Al₂TeS₂ (space group Cc) by PET-OMat-S (machine-learned potential) → transverse speed of sound in a polycrystal 2.453 km/s, elastic Debye temperature 276.7 K
β-silicon carbide, +0.5% (111) biaxial strain by EDIP (force field) → lowest optical phonon at the zone centre (negative if imaginary) 1086 cm⁻¹
8H-zinc sulphide, at a pressure of 3 GPa by DFT (PBEsol) (remark: without LO-TO splitting) → top optical phonon 353 cm-1; vs observed: ZnS (F-43m) at ambient pressure: highest zone-centre phonon 278 cm⁻¹ (at 16 K, by Raman scattering)
SnPb₄SeTe₄ (space group C2/m), [001] axis strained uniaxially by +2% by HSE06 hybrid DFT → calculated smallest direct gap 0.835 eV, energy relative to the unstrained cell 1.774 meV/atom, uniaxial stress, positive in tension 0.881 GPa
VMoO₂ (space group R3̄m) by AM05 → density of states within about 0.2 eV of the Fermi level 0.623 states/eV per atom, mean Fermi velocity 3.541 10⁵ m/s
Pb₆S₅Te (space group C2/m) by GW (G0W0 from r²SCAN) → calculated band gap 0.88 eV
Zn₂ScIn₃O₈ (space group R3̄m) by DFT (PBEsol) → elastic Debye temperature 455.8 K
Na2In3Br4Cl (space group C2/m) by DFT (PBEsol) → longitudinal speed of sound in a polycrystal 2.591 km/s, transverse speed of sound in a polycrystal 1.322 km/s, elastic Debye temperature 141.9 K
FeCo₄Zn₃ (space group P4/mmm) by DFT (PBEsol) (remark: without LO-TO splitting) → top optical phonon 288 cm-1
Sr₅TeS₃Se (space group Cm) by DFT (PBEsol) → mean distance from S to its 6 nearest neighbours 3.030 Å, mean distance from Te to its 6 nearest neighbours 3.198 Å
Ba2AlBiO6 (space group Fm-3m) by AK13 (remark: doubtful) → mean electronic relative permittivity 5.075, long-wavelength refractive index (mean over directions) 2.253
Sr₃Fe₂O₅ (space group Immm) by vdW-DF-C09 (remark: doubtful: it includes the strain energy of another functional's geometry) → energy of formation -2.41 eV/atom
Al7N3Sb4 (space group R3) by r2SCAN meta-GGA → volume 18.7 Å³/atom
Ru3Ni2Al5 (space group P2/m) by BEEF-vdW → density of states within about 0.2 eV of the Fermi level 0.249 states/eV per atom
La₂Ir₂Zn (space group Immm) by DFT (PBEsol) → phonon-limited resistivity at 300 K 48.6 μΩ cm
BeCd₃S₂Se₂ (space group R3m), -0.5% (101̄0) biaxial strain by r2SCAN meta-GGA → energy relative to the unstrained cell 0.337 meV/atom, mean in-plane stress, positive in tension -0.451 GPa